Computed values

With DFT-PBEsol, we obtain for Ge7S4Se4Sn [Cmmm] a formation energy from the elements of -0.27 eV/atom.
With DFT-r2SCAN, we obtain for wurtzite magnesium sulfide (remark: without LO-TO splitting) an ω_max(Γ) of 342 cm-1. In the lab, MgS (Fm-3m) shows a highest zone-centre phonon of 240 cm⁻¹ (infrared spectroscopy).
Calculations on Cl4CuZn [P-4m2] with DFT-r2SCAN yield a D(E) averaged from about 0.2 eV below to about 0.2 eV above EF of 0.448 states/eV per atom, a spin polarization near EF of -94.40 % and a maximum local spin moment of 0.544 Bohr magnetons.
Calculations on Ce2O6Zr [P-3m1] (under biaxial strain of -0.8% in the (0001) plane) with DFT-PBE yield an energy relative to the unstrained structure of 1.446 meV/atom and an average in-plane stress (tensile positive) of -2.031 GPa.
With DFT (LDA), we obtain for a sheet of Ge2SSe (+1% uniaxial strain in its plane, at right angles to a shortest lattice vector) an electron affinity χ of 3.57 eV.
Calculations on Cl2CsRb [P4/mmm] with PBE+D3(BJ) (remark: without LO-TO splitting) yield an ω_max(Γ) of 131 cm-1.
With PET-OMat-S (machine-learned potential), we obtain for CdZnTe2 [P3m1] (-2.4% biaxial strain in the (0001) plane) an average volume per atom of 31.8 Å³/atom.
Calculations on TiPtAl2 [Fm-3m] with AM05 yield a net magnetization of 0.50 μ_B/atom.
With PET-OMat-S (machine-learned potential), we obtain for NiCuZn2 [Pmmm] an average volume per atom of 12.5 Å³/atom.
Calculations on FeH4NiO4 [P2/m] with rVV10 yield an average volume per atom of 8.2 Å³/atom.
With DFT-PBE, we obtain for Si5Sn7 [P3m1] (under biaxial strain of -1% in the (0001) plane) a lattice parameter along the a axis of 4.305 Å, a c-axis lattice parameter of 21.64 Å, a ρ_calc of 4.643 g cm⁻³, an average nearest-neighbor distance of 2.602 Å, a distance from silicon to the closest atom in its first coordination shell of 2.369 Å and a longest Si–X distance (X = first-shell neighbor) of 2.636 Å.
With DFT-r2SCAN, we obtain for Ge2O6TiZr [Fm-3m] a CBM effective mass of 0.29 m_0.
With PET-OMat-S+D3(BJ) (machine-learned potential), we obtain for Ga5P4As [I-4] a bulk modulus K of 78 GPa.
With DFT-PBEsol, we obtain for As2Ga4NP [Amm2] (remark: doubtful) a D(E) averaged from about 0.4 eV below to about 0.4 eV above EF of 0.111 states/eV per atom.
Calculations on AlGe2O6Ta [Fm-3m] (pressurized to 6 GPa) with DFT (LDA) yield a lattice parameter along the a axis of 7.518 Å, a ρ_calc of 7.021 g cm⁻³, an average nearest-neighbor distance of 2.005 Å, a distance from germanium to the closest atom in its first coordination shell of 2.659 Å, a longest Ge–X distance (X = first-shell neighbor) of 2.659 Å and a relative change in volume ΔV/V0 of -2.628 %.
Calculations on BeGeP2 [R3m] with DFT-PBEsol yield an average volume per atom of 17.4 Å³/atom.
Calculations on GeSnTe2 [Fd-3m] with PET-OMAD-S (machine-learned potential) yield an energy per atom referenced to the R-3m atomic arrangement of 0.110 meV/atom.
Calculations on B3 aluminum arsenide (+3% uniaxial deformation along [001]) with DFT-r2SCAN yield an energy relative to the unstrained structure of 5.367 meV/atom and a longitudinal stress in uniaxial tension (+) or compression (−) of 2.601 GPa.
With r2SCAN+D3(BJ), we obtain for InGaSSe [R3m] an average volume per atom of 25.3 Å³/atom.
Calculations on AlS6Ti2Tl [Pmm2] with GW (G₀W₀@PBEsol) yield a theoretical E_gap of 2.15 eV.
With optB86b-vdW, we obtain for diamond cubic Si [Fd-3m] a bulk modulus K of 91 GPa. Experimentally, it has a bulk modulus of 98 GPa (cubic diamond, 298 K).
Calculations on Br2Cr2IP [Pmm2] (spins antiparallel between neighbouring (010) planes) with rev-vdW-DF2 yield a D(E) averaged from about 0.2 eV below to about 0.2 eV above EF of 0.435 states/eV per atom, a spin polarization near EF of -15.06 %, a maximum local spin moment of 2.907 Bohr magnetons and an energy relative to the FM-initialized state of 92.14 meV per Cr atom.
With DFT (LDA), we obtain for GaMgRuZr [F-43m] a theoretical E_gap of 0.00 eV.
With SCAN, we obtain for ReMoS2Te2 [P3m1] a D(E) averaged from about 0.2 eV below to about 0.2 eV above EF of 0.397 states/eV per atom.